PBE gives an atomically thin sheet of ordered ZrS0.5Se1.5 an ionization potential of 6.4 eV. MACE-MPA-0 (machine-learned potential) gives ordered Sn0.75Si0.25O2 (Cmmm) a formation energy of -2.0 eV/atom. LDA predicts that BiSb3Se3Te3 (Cm) (remark: doubtful: the gap is so narrow that the bands may be crossed or inverted) has a theoretical band gap of 0.1 eV. PBE predicts that TiAg (Pm-3m) has a density of 7.323 g/cm³, a mean distance to the nearest neighbour of 2.841 Å, a lattice constant a of 3.281 Å and a mean distance from the Ag site to its 8 nearest neighbours of 2.841 Å. PBEsol gives Ta2TiSi6 (C222) (under uniaxial strain of -3% in the [010] direction, other dimensions fixed) a mean distance to the nearest neighbour of 2.543 Å, a shortest distance from Ta to its first shell of neighbours of 2.586 Å and a longest distance from Ta to its first shell of neighbours of 2.744 Å. optB86b-vdW gives cubic perovskite lanthanum aluminate (+2% (001) biaxial strain, out-of-plane dimension fixed) a lowest optical phonon at the zone centre (negative if imaginary) of 122.5 cm⁻¹. rev-vdW-DF2 gives PbO (Pmn21) (remark: doubtful) a lattice constant c of 3.571 Å. PET-MAD-S 1.6 (machine-learned potential) predicts that GaIn2N3 (P3m1) has a shear modulus (Hill average) of 64.85 GPa, a Young's modulus (Hill average) of 170.2 GPa, an elastic constant C11 of 239.7 GPa, an elastic constant C12 of 110.6 GPa, an elastic constant C13 of 94.56 GPa and an elastic constant C33 of 284.6 GPa. SevenNet-0 (machine-learned potential) predicts that an atomically thin sheet of ZrPtS4 (-2% in-plane uniaxial strain perpendicular to the shortest lattice vector) has a lowest optical phonon at the zone centre (negative if imaginary) of 42.56 cm⁻¹. PBE gives copper antimony diselenide (CuSbSe2) (R3m) a lattice constant a of 4.184 Å, a lattice constant c of 21.31 Å, a density of 5.294 g/cm³, a mean distance to the nearest neighbour of 2.538 Å, a shortest distance from Cu to its first shell of neighbours of 2.433 Å and a longest distance from Cu to its first shell of neighbours of 2.526 Å. PBEsol gives YScInN3 (I4mm) (+2% (100) biaxial strain, out-of-plane dimension fixed) (remark: without LO-TO splitting) a highest zone-center phonon of 551 cm-1. revPBE+D3(BJ) predicts that In2GaAlAs4 (Cm) (remark: doubtful: it includes the strain energy of another functional's geometry) has a formation energy of -0.2 eV/atom. PBEsol gives scandium nitride (ScN) (P6_3/mmc) (initial structure: NiAs type) a shear modulus (Hill average) of 129.4 GPa, a Young's modulus (Hill average) of 318.9 GPa, an energy relative to the rocksalt structure of 350.5 meV/atom, a Poisson's ratio (Hill average) of 0.232, a longitudinal speed of sound in a polycrystal of 9.359 km/s and a transverse speed of sound in a polycrystal of 5.528 km/s. PBEsol gives MnAl2O4 spinel (Fd-3m) a lattice constant a of 8.180 Å, a density of 4.196 g/cm³ and a mean distance to the nearest neighbour of 1.935 Å. As measured, MnAl2O4 (Fd-3m) has a = 8.269 Å (spinel) and a density of 4.078 g/cm³ (galaxite, spinel, 298 K, X-ray diffraction). revPBE gives ordered Mg0.5Zn0.5O (P3m1) (+3% (0001) biaxial strain, out-of-plane dimension fixed) a hole mass (harmonic mean over directions) of 0.728 m_e, an energy relative to the unstrained cell of 18.17 meV/atom and a mean in-plane stress, positive in tension of 7.183 GPa. PBEsol gives W4Mo3N7 (P-6m2) (P-6m2-type order, 7% pairs of dissimilar atoms) a density of states within about 0.4 eV of the Fermi level of 0.527 states/eV per atom and an energy relative to the P-6m2 order with 21% unlike pairs of 10.16 meV/atom. PBEsol predicts that Ga3AlAsSb3 (R3m) ((0001)-plane biaxial strain: +1.5%) has a volume of 28 Å³/atom. PBEsol predicts that ordered ZnSe0.8Te0.2 (I-4m2) has a hole mass (harmonic mean over directions) of 0.218 m_e. SevenNet-0 (machine-learned potential) predicts that CoAuSn8 (C222) has a volume of 25 Å³/atom. PET-OMAD-S (machine-learned potential) gives cubic perovskite rubidium calcium fluoride a volume of 17 Å³/atom. As measured, RbCaF3 (Pm-3m) has a volume of 17.56 Å³/atom (diffraction). GFN1-xTB (tight binding) predicts that CuPt-ordered Ga0.5Al0.5As (-2.25% axial strain in the [0001] direction) has a lowest optical phonon at the zone centre (negative if imaginary) of 40.03 cm⁻¹. PBE+D3(BJ) gives MgGePBi (R3m) (remark: doubtful) a density of states within about 0.2 eV of the Fermi level of 0.370 states/eV per atom. PBE0@PBE gives Ga3PAs2 (Imm2) a theoretical smallest direct gap of 2.302 eV. PBEsol gives ordered PbS0.75Se0.25 (Pmmm) (remark: doubtful: the gap is so narrow that the bands may be crossed or inverted) a theoretical smallest direct gap of 0.141 eV.